At the r2SCAN+U level, Co<sub>2</sub>Sc<sub>3</sub>F<sub>15</sub> [No. 25] shows an atomic volume of 16 A^3/atom.

At the HSE level, Ca<sub>2</sub>CdAs<sub>2</sub> [No. 36] shows a calculated E<sub>gap</sub> of 1.6 eV. Experiment gives it a band gap of 1.0 eV (UV/vis absorption).

According to r2SCAN+rVV10, TlAlBr<sub>4</sub> [No. 52] has an atomic volume of 33 A^3/atom.

According to r²SCAN, BaOs2Ge2 [I4/mmm] has a bulk modulus B<sub>0</sub> of 72 GPa.

According to r²SCAN, LiPdBe [P4/nmm] has a crystallographic density D<sub>x</sub> of 5.09 g cm⁻³, a formation energy with respect to competing phases of 25 meV per atom, an atomization energy per atom of 3.53 eV atom⁻¹ and a total DOS at the Fermi energy of 0.31 per eV per atom.

At the GW (G₀W₀@r2SCAN) level, CsAgC<sub>2</sub> [No. 131] shows a calculated E<sub>gap</sub> of 4.5 eV.

At the r2SCAN+rVV10 level, CaMgNiH<sub>4</sub> [No. 198] shows a bulk modulus B<sub>0</sub> of 52 GPa.

According to r2SCAN+U, Na<sub>2</sub>TlCrO<sub>4</sub> [No. 121] has a calculated E<sub>gap</sub> of 0.4 eV.

According to r2SCAN+U, iron difluoride (FeF<sub>2</sub>) [No. 12] has a crystallographic density D<sub>x</sub> of 4.09 g cm⁻³ and a formation energy with respect to competing phases of 39 meV per atom. In the lab, FeF2 (rutile, P42/mnm) shows a density of 4.28 g/cm³.

According to HSE, Li2CaGeO4 [I-42m] has a formation energy of -2.3 eV atom⁻¹.

According to GGA-PBE, TaPt3 [P63/mmc] has a calculated E<sub>gap</sub> of 0.0 eV.

At the r²SCAN level, PrAu4Bi [F-43m] shows a formation energy of -0.5 eV atom⁻¹.

According to r²SCAN, Zr3Ni2CuAl3 [P-62m] has a bulk modulus B<sub>0</sub> of 142 GPa.

According to GGA-PBE, Ti<sub>3</sub>Sn [No. 63] has a net magnetization of 0.0 μ_B/atom.

According to GGA-PBE, Rb2O [P42/mnm] (no spin) has a formation energy of -0.9 eV atom⁻¹. In experiments on Rb2O (Fm-3m), the formation enthalpy is -339 kJ/mol (298 K, Kubaschewski thermochemical tables).

According to vdW-DF-cx, Mg<sub>2</sub>TeBr<sub>2</sub> [No. 166] has a net magnetization of 0.0 μ_B/atom.

At the vdW-DF-cx level, SrGe2Br6 [R3] shows an E<sub>exfol</sub> of 19.1 meV/Å^2.

At the r²SCAN level, MgH(BH4) [I212121] shows a formation energy of -0.2 eV atom⁻¹.

According to GGA-PBE, LiScZn<sub>2</sub>Si<sub>2</sub> [No. 164] has a formation energy of -0.4 eV atom⁻¹.

According to r²SCAN, PmMgAg<sub>2</sub> [No. 225] has a formation energy of -0.3 eV atom⁻¹.

At the r²SCAN level, ZnS2O7 [P21/c] (no spin) shows an atomic volume of 15 A^3/atom.

According to r2SCAN+rVV10, Sr2NbMoO6 [P4/mbm] has a formation energy of -3.0 eV atom⁻¹.

At the r²SCAN level, lithium lutetium orthosilicate (LiLuSiO<sub>4</sub>) [No. 82] shows an ε<sub>∞</sub> (r2SCAN) of 3.33.

At the GGA-PBE level, gallium orthovanadate (GaVO<sub>4</sub>) [No. 82] shows an atomic volume of 21 A^3/atom.